Computed values

Task: estimate the DFT-r2SCAN result for Co5Ir (space group C2/m) (remark: doubtful).
Answer: lowest optical phonon frequency at Γ (imaginary shown as negative) 106.8 cm-1

Q: What does DFT-r2SCAN give for Mg2Zn5Se7 (space group R3m)?
A: The calculated direct gap E_g,dir is 2.064 eV.

Q: What does DFT (LDA) give for V3CrSe8 (space group P-3m1) (remark: doubtful: it includes the strain energy of another functional's geometry)?
A: The ΔH_f is -0.58 eV per atom.

Task: estimate the r²SCAN+SOC result for CaAl2Ga4 (space group I4/mmm) (in the unit cell of CaMg2Ga4).
Answer: calculated VBM–CBM gap 0.00 eV

Q: What does PET-OMat-S (machine-learned potential) give for ordered SrAs0.25P2.75 (space group P1)?
A: The ΔH_f is -0.61 eV per atom.

Q: What does PBEsol+SOC give for TiRhCo2 (space group P4/mmm)?
A: The calculated VBM–CBM gap is 0.00 eV.

Task: estimate the rSCAN result for fct CoPt.
Answer: density of states N(E) averaged over approximately E_F ± 0.2 eV 0.781 states/eV per atom, ⟨v_F⟩ 4.464 10⁵ m/s, spin polarisation near the Fermi level -66.02 % and max. atomic spin moment m_s 2.233 μ_B
As measured, it has an ordered moment of 1.7 μB (for Co, on a powder).

Q: What does DFT-r2SCAN give for CaWO4 (space group I41/a) (-1% uniaxial strain along [001])?
A: The cell length a is 5.255 Å, the c-axis length is 11.23 Å, the theoretical density is 6.169 g/cm^3, the mean distance to the closest neighbouring atom is 1.895 Å, the shortest Ca–X distance (X in the first shell) is 2.423 Å and the maximum first-shell Ca–neighbour separation r_max is 2.473 Å.
When unstrained CaWO4 (scheelite, I41/a) is measured, a = 5.242, c = 11.372 Å (298 K, X-ray diffraction) and the density is 6.1 g/cm³ (single crystal).

Q: What does HSE12s give for TiIrCu2 (space group P4/mmm)?
A: The density of states N(E) averaged over approximately E_F ± 0.2 eV is 0.602 states/eV per atom and the ⟨v_F⟩ is 3.476 10⁵ m/s.

Q: What does DFT-PBEsol give for LiAgGa2S4 (space group I-4)?
A: The low-frequency dielectric constant is 8.8.

Task: estimate the PET-OMat-S (machine-learned potential) result for La2Sc4InGa5 (space group I4/mmm).
Answer: mean atomic volume 22.0 Å^3/atom

Q: What does DFT-HSE06 give for Pd2Ga3 (space group P-3m1)?
A: The calculated VBM–CBM gap is 0.00 eV.

Task: estimate the DFT-r2SCAN result for Al5C3N (space group P63mc) (ε_[11-20] = -0.5%, uniaxial).
Answer: mean atomic volume 11.3 Å^3/atom
In experiments on unstrained Al5C3N (P63mc), the volume is 11.22 Å³/atom (diffraction).

Q: What does HISS give for LaCuAl3 (space group I4mm)?
A: The density of states N(E) averaged over approximately E_F ± 0.2 eV is 0.212 states/eV per atom.

Task: estimate the DFT (LDA) result for Be2CuGaTe4 (space group I-42m).
Answer: low-frequency dielectric constant 11.3

Task: estimate the r²SCANh result for RbPbSbCl6 (space group P312) (at 0.5 GPa).
Answer: calculated direct gap E_g,dir 3.845 eV